Simulation summary

| compound | space group | case | functional | remark | result | measured |
|---|---|---|---|---|---|---|
| cesium platinum hydride (Cs2PtH6) | Fm-3m | (110) slab, t_film = 6.3 Å | GGA-PBEsol | - | CBM depth below vacuum 1.15 eV | - |
| LiCuBi2O6 | R32 | - | MACE-MPA-0 (machine-learned potential) | - | Hill shear modulus 33.33 GPa; Hill-averaged Young's modulus 87.85 GPa; highest Γ-point phonon frequency of the simulation cell 506.5 cm-1; E_mix (ref. LiBiO3 and CuBiO3, both R-3c) 2.782 meV/atom; Hill-averaged Poisson ratio 0.318; longitudinal acoustic velocity (polycrystalline average) 4.141 km/s | - |
| Ti2SiGe | Pmmm | Sb at the Ge position, Sb doping level: 12.5% | GGA-PBEsol | - | unit cell dimension a 3.638 Å; unit-cell parameter b 3.766 Å; lattice constant c 4.432 Å; avg. dopant–NN distance (12 neighbors) 2.868 Å; relative change in volume per atom 2.010 % | - |
| Al2Ga2InScN6 | Cm | - | GGA-PBEsol | - | V/N 12.2 Å3/atom | - |
| tetragonal WO3 | P4/nmm | neutral vacant O site (next to 1 W), 32-atom host supercell | r²SCAN | doubtful | net μ_spin per cell 0.418 μ_B; largest single-site spin moment (m_max) 0.060 μ_B | - |
| Gd2O3 | Ia-3 | - | GGA-PBEsol | - | unit cell dimension a 10.72 Å | a = 10.797 Å (C-type (cubic Mn2O3 type)) |
| TiHfCSi | Pmc2_1 | - | PET-MAD-S 1.6 (machine-learned potential) | - | B0 181 GPa | - |
| rutile HfO2 | P42/mnm | N substituting for O, 1 in 16 | PBE+rVV10L | doubtful: it includes the strain energy of another functional's geometry | substitutional energy 5.39 eV | - |
| Ge3Si3N8 | P-6 | neutral Ge self-interstitial, supercell size: 28 atoms, reference: pure elements | MACE-MPA-0 (machine-learned potential) | - | E_f 3.91 eV | - |
| titanium tantalum carbide (TiTa3C3) | R3m | Nb at the Ta position (site 1 of 3), 1 out of 12 | DFT-LDA | - | mean density of states in a window of roughly ±0.4 eV centred on EF 0.426 states/eV per atom | - |
| magnesium scandium gallium oxide (MgScGaO4) | R3m | - | r²SCAN | doubtful | harmonic average of the effective mass of holes over crystal directions 1.452 mₑ | - |
| copper selenide (CuSe2) | Pnnm | (100) slab, t_film = 7.5 Å | PBE+D3(BJ) | - | mean density of states in a window of roughly ±0.2 eV centred on EF 0.601 states/eV per atom | - |
| In2NAs | Pmn21 | - | HSE03 | doubtful: the step to a band edge, which was taken from another method's bands, may not hold here | calculated energy gap 0.00 eV | - |
| Nb2O5 | P21/m | sheet, 1 layer | HSE06@PBE | - | calculated smallest valence-to-conduction band gap at the same k-point 4.843 eV | bulk Nb2O5 (orthorhombic, Pbam): band gap = 3.5 eV |
| Bi2Al4O9 | Pbam | neutral O vacancy (site 3 of 4), 30-atom cell, from the pure elements | GGA-PBE | - | E_f 4.65 eV | - |
| tantalum titanium selenide (TaTi2Se6) | - | 2D form | r²SCAN | - | mean density of states in a window of roughly ±0.4 eV centred on EF 0.445 states/eV per atom | - |
| MnNiCl4 | - | In substituting for Mn in a sheet, 16.7% In | GGA-PBEsol | - | WF 5.37 eV | - |
| Y2ScAlN4 | R-3m | O substituting for N (next to 3 Al and 3 Y), 1 in 16 | r²SCAN | doubtful: it includes the strain energy of another functional's geometry | substitutional energy -2.98 eV | - |
| MoSTe | R3m | 2D form, 1 monolayer | DFT-LDA | doubtful | CBM depth below vacuum 4.95 eV | - |
| NbP2 | C2/m | - | MACE-MPA-0 (machine-learned potential) | - | formation energy per atom -0.70 eV atom⁻¹ | - |
| MoWS3Se | P3m1 | Nb at the W position, 1 out of 4 | GFN1-xTB (tight binding) | doubtful: it relaxed to a cell whose proportions differ from the given one's by over 8% | calculated largest energy gap near the Fermi level 1.048 eV; calculated HOMO-LUMO gap 0.000 eV | - |
| Sn7S2Se5 | C2/m | - | GGA-PBEsol | - | formation energy per atom -0.44 eV atom⁻¹ | - |
| Al4Ga2InScN8 | I4mm | - | r²SCAN | - | calculated energy gap 0.64 eV | - |
| ferroelectric NaNO2(100) | - | t_film = 5.3 Å | PBE+D2 | - | IP 5.25 eV | - |
| GaAl2Sb3 | P3m1 | (11-20) surface, 6.5 Å film | MACE-MPA-0+D3(BJ) (machine-learned potential) | - | surface energy σ 0.68 J/m^2 | - |
| TiGeSi(010) | C2/c | t_film = 12.5 Å | GGA-PBEsol | - | surface energy σ 1.71 J/m^2 | - |
| B20 MnSi(001) | - | t_film = 6.7 Å | DFT-LDA | - | magnetic moment 0.76 μ_B/atom | - |
| Ru7Ir3 | P3m1 | - | MACE-MPA-0 (machine-learned potential) | - | formation energy per atom -0.02 eV atom⁻¹ | - |
| InGaZnO4 | R3m | (11-20) surface, 8.3 Å film | AM05 | - | CBM depth below vacuum 4.45 eV | - |
| indium aluminum gallium arsenide (In4AlGaAs6) | Cm | (010) slab, t_film = 18.9 Å | HSEsol | - | CBM depth below vacuum 4.10 eV | - |
| 4H-SnS2 | - | - | GLLB-SC | - | calculated smallest valence-to-conduction band gap at the same k-point 2.425 eV | SnS2 (P-3m1): smallest direct gap = 2.88 eV (optical measurement) |
| MoW2S3Se3 | Cm | - | PBE+D3(BJ) | - | V/N 18.7 Å3/atom | - |